With DFT-PBEsol, we obtain for cubic PtLiSi (space group F4̄3m) a minimum optical phonon frequency ω_min at the Γ point (imaginary modes negative) of 263.7 cm⁻¹.

Calculations on 2H-AgGaO2 (space group P63/mmc) with DFT-PBE yield a mass density of 6.972 g/cm3, an average nearest-neighbor distance of 2.047 Å, a cell length a of 3.034 Å, a unit cell dimension c of 12.52 Å and a ⟨d⟩ from the Ga site to its 6 NNs of 2.023 Å.

Calculations on trigonal ordered Sc₀.₅In₀.₅N (space group P3m1) with hybrid DFT (HSE06) yield a theoretical energy band gap of 2.31 eV.

With DFT (LDA), we obtain for cubic Mg₄GeBr₄ (space group P4̄3m) a me* of 0.10 m₀.

With optB88-vdW, we obtain for TiSn2Se6 (space group C2/m) a heat of formation of -0.54 eV atom⁻¹.

Calculations on CrFeCl4 (space group Cm) (-1.2% biaxial strain in the (001) plane) with rev-vdW-DF2 yield a density of states N(E) averaged over approximately EF ± 0.2 eV of 0.558 states/eV per atom, a spin polarization near EF of -52.25 %, a largest on-site spin moment of 3.584 μB, an elastic strain energy of 1.761 meV atom⁻¹ and a direction-averaged in-plane stress σip (positive for tension) of -1.022 GPa.

With DFT-PBE, we obtain for monoclinic CuGaSSe (space group Cc) a minimum optical phonon frequency ω_min at the Γ point (imaginary modes negative) of 70.37 cm⁻¹.

With DFT-PBE, we obtain for orthorhombic CdAs₂ (space group Pna2₁) (remark: doubtful) a directionally averaged hole effective mass (harmonic mean) of 0.594 m₀. Experimentally, CdAs2 (I4122) has a hole mass of 0.094 m_e (along c, cyclotron resonance).